Calculated properties

| Crystal | Space group | Case | Theory | Volume [Å³/atom] | experiment |
|---|---|---|---|---|---|
| RhAl5 | P4/mmm | - | r2SCAN | 15.2 | - |
| Ta₂TiSi₃C₆ | P3m1 | - | MACE-MPA-0 (machine-learned potential) | 12.3 | - |
| Ca₂LaTaO₆ | R3̄ | external pressure of 5 GPa | OFR2 | 13.8 | - |
| LaHgHfP₃ | P2₁/m | - | r²SCAN+D3(BJ) | 21.4 | - |
| Mg₃Sn₃S₂Se₄ | P3̄m1 | - | PBEsol | 22.3 | - |
| Rb₂AuF | Cmcm | - | PBEsol | 29.3 | - |
| AgAu₃C₄N₄S₄ | Pm | - | PET-OMAD-S+D3(BJ) (machine-learned potential) | 17.4 | - |
| rhombohedral Bi2Se3 | R-3m | -3% uniaxial strain along [0001] | PET-OMAD-S+D3(BJ) (machine-learned potential) | 26.4 | unstrained Bi2Se3 (R-3m): volume 28.38 Å³/atom (diffraction) |
| Ti2SnC | R3m | - | r2SCAN | 14.9 | - |
| SrHfCuAs₂ | I4̄m2 | - | PET-OMat-S (machine-learned potential) | 22.6 | - |
| Pt₂CuAl | I4/mmm | - | optPBE-vdW | 14.3 | - |
| Hf₂SnPtSe₈ | P2/m | +2.4% [100] uniaxial strain | r²SCAN+rVV10 | 25.0 | - |